formula  symmetry  system  method  calculated minimum direct band gap [eV]  measured
Rb2S  Pnma  (010) surface, 10.1 Å film  RPBE  1.470  -
In2GaAl2P5  Cm, no. 8  -  r2SCAN  2.171  -
quartz-type GeO2  -  (0001)-oriented surface, thickness t = 7.6 Å  HSEsol  4.626  bulk GeO2 (hexagonal, quartz type, P3121): band gap = 6.6 eV
Y3Sc2InN6  -  (010) thin film, ~7 Å thick ({110} of the parent tetragonal lattice), outermost Y replaced by La  HSE06  1.075  -
WSTe  P-3m1  sheet, 5 layers  r2SCAN  1.644  -
Al2GaAs3  I-4m2, no. 119  -  HSE06  2.079  -
NaYS2  R-3m  -  HSE06@PBE  4.262  -
BN  Fmm2, no. 42  2D sheet, 1-layer slab  HSE06@PBE  6.136  BN (hexagonal (h-BN), P63/mmc): smallest direct gap = 6.45 eV (film, doped, 300 K, photocurrent excitation spectroscopy)
In3GaAlSb5  R3m  -  HSE06  0.275  -
wurtzite AlN  P63mc  (10-10) surface, 5.4 Å film  HSEsol  3.789  bulk AlN (hexagonal, P63mc): band gap = 6.0 eV
pyrite-type OsS2  Pa-3, no. 205  (0 0 1)-oriented surface, thickness t = 11.3 Å  LDA  0.329  -
ordered Mg2Si0.5Ge0.5  P4/mmm, no. 123  -  HSE03  0.369  -
AgHF2  R-3m  -  r2SCAN  1.895  -
GeSi5  I-4m2, no. 119  (1 0 0)-oriented surface, film thickness: 5.8 Å, termination: H  HSE06@PBE  2.188  -
TiGe2O6  C2  (001) surface, 17.3 Å film  HSE06  5.834  -
ordered Si0.5Ge0.5  P3m1, no. 156  (11-20)-oriented surface, film thickness: 7.9 Å, termination: H  PBEsol0  2.466  -